We ran LDA on monoclinic W3Ag in P2/m, #10 and found that its average DOS within approximately ±0.2 eV of the Fermi level is 0.646 states/eV per atom and its Fermi velocity averaged over the Fermi surface is 3.847 10⁵ m/s.
When orthorhombic In2GaAlAs4 in Fmm2, #42 (same cell size and shape as In2GaAlSb4) is calculated with vdW-DF, the calculated VBM–CBM gap is 0.00 eV.
We ran GGA-PBE on Cr2AlB2 MAB phase and found that its formation energy per atom is -0.47 eV per atom.
We ran rigid-ion Morse (force field) on Sn3SiO8 in R-3 (remark: without LO-TO splitting) and found that its highest optical phonon frequency at Γ is 827 cm-1.
When tetragonal La2FeCoSi2 in P-4m2, #115 is calculated with LDA (remark: doubtful: the average over energy may be far from the value at the Fermi level itself, and can even change the other way), the average DOS within approximately ±0.2 eV of the Fermi level is 0.483 states/eV per atom.
When trigonal V2STe2 in P3m1, #156 (-3.6% isotropic strain within the (0001) plane) is calculated with HSE, the calculated VBM–CBM gap is 0.00 eV.
When rhombohedral Rh2O3 (rhodium(III) oxide) in R-3c, #167 (at 1.5 GPa) is calculated with r²SCAN, the average volume per atom is 10.6 Å³ per atom.
In experiments on CoSi (P213), the highest zone-centre phonon is 423.4 cm⁻¹ (B20 cubic, single crystal, 40 K, inelastic neutron scattering). We ran LDA on B20 cobalt monosilicide (remark: without LO-TO splitting) and found that its highest optical phonon frequency at Γ is 450 cm-1.
When tetragonal Y5Pt2Bi in I4/mcm, #140 is calculated with GGA-PBEsol, the ρ is 8.550 g/cm³, the mean nearest-neighbor separation is 2.975 Å, the unit-cell parameter a is 7.736 Å, the unit-cell edge length c is 13.55 Å and the average distance from the Pt site to its 9 nearest neighbors is 2.954 Å.
When trigonal GaB2Al3P6 in P31m, #157 is calculated with LDA (remark: doubtful: it includes the strain energy of another functional's geometry), the formation energy per atom is -0.36 eV per atom.
When Cu2CdZrSe4 in I-42m is calculated with r²SCAN, the bulk modulus B is 62 GPa.
We ran rev-vdW-DF2 on hexagonal TiSSe in P6_3mc, #186 and found that its calculated VBM–CBM gap is 0.00 eV.